First-principles data

Task: estimate the DFT (PBEsol) result for wurtzite CdTe (P63mc).
Answer: G_VRH 13.60 GPa, VRH Young's modulus 36.90 GPa, elastic stiffness coefficient c11 63.16 GPa, elastic stiffness coefficient c12 37.01 GPa and elastic stiffness coefficient c13 28.98 GPa
Experimentally, CdTe (F-43m) has a shear modulus of 13.9 GPa (polycrystal) and a Young's modulus of 38.4 GPa.

Q: What does SevenNet-l3i5+D3(BJ) (machine-learned potential) give for Al₄TeSe₂S (No. 156)?
A: The G_VRH is 13.02 GPa, the VRH Young's modulus is 34.27 GPa, the elastic stiffness coefficient c11 is 72.34 GPa, the elastic stiffness coefficient c12 is 26.50 GPa, the elastic stiffness coefficient c13 is 14.62 GPa and the elastic stiffness coefficient c33 is 40.13 GPa.

Task: estimate the SevenNet-0 (machine-learned potential) result for Hf₂N₂O (No. 139).
Answer: G_VRH 26.30 GPa, VRH Young's modulus 74.02 GPa, Poisson's ratio (Voigt–Reuss–Hill average) 0.407, speed of sound (longitudinal, polycrystalline) 4.685 km/s, transverse sound velocity v_t of the polycrystalline aggregate 1.855 km/s and Θ_D (elastic) 241.4 K

Task: estimate the MACE-MPA-0 (machine-learned potential) result for L12 Fe₃Pt (No. 221).
Answer: G_VRH 47.99 GPa, VRH Young's modulus 131.4 GPa, elastic stiffness coefficient c11 191.5 GPa, elastic stiffness coefficient c12 155.9 GPa, elastic stiffness coefficient c44 90.76 GPa and Poisson's ratio (Voigt–Reuss–Hill average) 0.369

Q: What does DFT (LDA) give for SnGe (F-43m)?
A: The G_VRH is 32.15 GPa, the VRH Young's modulus is 80.85 GPa, the elastic stiffness coefficient c11 is 86.37 GPa, the elastic stiffness coefficient c12 is 40.19 GPa and the elastic stiffness coefficient c44 is 40.12 GPa.

Task: estimate the MACE-MPA-0 (machine-learned potential) result for HfSiC₂ (No. 186) (remark: doubtful: it relaxed to a cell whose proportions differ from the given one's by over 8%).
Answer: G_VRH 49.78 GPa, VRH Young's modulus 134.8 GPa, elastic stiffness coefficient c11 250.6 GPa, elastic stiffness coefficient c12 161.1 GPa, elastic stiffness coefficient c13 95.88 GPa and elastic stiffness coefficient c33 207.7 GPa

Q: What does PW91 give for MgSnN2 (P3m1)?
A: The G_VRH is 54.14 GPa, the VRH Young's modulus is 139.4 GPa, the elastic stiffness coefficient c11 is 189.3 GPa, the elastic stiffness coefficient c12 is 82.41 GPa, the elastic stiffness coefficient c13 is 61.99 GPa and the elastic stiffness coefficient c33 is 190.9 GPa.

Task: estimate the vdW-DF-cx result for CdSn₂SSe₂ (No. 156).
Answer: G_VRH 26.80 GPa, VRH Young's modulus 70.26 GPa, elastic stiffness coefficient c11 96.69 GPa, elastic stiffness coefficient c12 42.67 GPa, elastic stiffness coefficient c13 49.26 GPa and elastic stiffness coefficient c33 82.27 GPa

Task: estimate the MACE-MPA-0 (machine-learned potential) result for LuNbO₄ (No. 65).
Answer: G_VRH 77.82 GPa, VRH Young's modulus 202.8 GPa, Poisson's ratio (Voigt–Reuss–Hill average) 0.303, speed of sound (longitudinal, polycrystalline) 6.268 km/s, transverse sound velocity v_t of the polycrystalline aggregate 3.332 km/s and Θ_D (elastic) 470.2 K

Q: What does PET-OMAD-S (machine-learned potential) give for VW3Si4 (Pmm2)?
A: The G_VRH is 90.31 GPa and the VRH Young's modulus is 236.2 GPa.

Q: What does PET-OMat-S (machine-learned potential) give for MnPtAs (F-43m)?
A: The G_VRH is 27.66 GPa, the VRH Young's modulus is 76.74 GPa, the elastic stiffness coefficient c11 is 139.5 GPa, the elastic stiffness coefficient c12 is 100.2 GPa, the elastic stiffness coefficient c44 is 34.77 GPa and the Poisson's ratio (Voigt–Reuss–Hill average) is 0.387.

Q: What does DFT (LDA) give for trigonal Te (No. 152)?
A: The G_VRH is 27.14 GPa, the VRH Young's modulus is 67.50 GPa, the elastic stiffness coefficient c11 is 65.89 GPa, the elastic stiffness coefficient c12 is 16.74 GPa, the elastic stiffness coefficient c13 is 39.34 GPa and the elastic stiffness coefficient c33 is 95.28 GPa.
Experimentally, it has a shear modulus of 16 GPa (trigonal), a Young's modulus of 41 GPa, a C11 of 32.7 GPa (trigonal, single crystal), a C12 of 8.45 GPa (single crystal), a C13 of 25.7 GPa (single crystal) and a C33 of 72.2 GPa (trigonal, adiabatic).

Q: What does SevenNet-0 (machine-learned potential) give for TaWMoP3 (R3)?
A: The G_VRH is 64.75 GPa, the VRH Young's modulus is 176.6 GPa, the elastic stiffness coefficient c11 is 254.7 GPa, the elastic stiffness coefficient c12 is 158.3 GPa, the elastic stiffness coefficient c13 is 208.1 GPa and the elastic stiffness coefficient c33 is 368.5 GPa.

Task: estimate the DFT (PBE) result for hexagonal WO₃ (No. 191).
Answer: G_VRH 115.7 GPa, VRH Young's modulus 285.3 GPa, elastic stiffness coefficient c11 377.8 GPa, elastic stiffness coefficient c12 85.87 GPa and elastic stiffness coefficient c13 29.91 GPa

Task: estimate the DFT (PBEsol) result for NaMnH₃ (No. 221) (remark: not the ground state).
Answer: G_VRH 34.74 GPa, VRH Young's modulus 84.83 GPa, highest phonon frequency at q = 0 for the cell used in the calculation 1484 1/cm, largest on-site spin moment 3.767 μB, Poisson's ratio (Voigt–Reuss–Hill average) 0.221 and speed of sound (longitudinal, polycrystalline) 6.029 km/s

Task: estimate the DFT (PBEsol) result for BaMg₂Bi₂ (No. 164).
Answer: G_VRH 22.49 GPa, VRH Young's modulus 55.68 GPa, elastic stiffness coefficient c11 66.57 GPa, elastic stiffness coefficient c12 21.05 GPa and elastic stiffness coefficient c13 21.02 GPa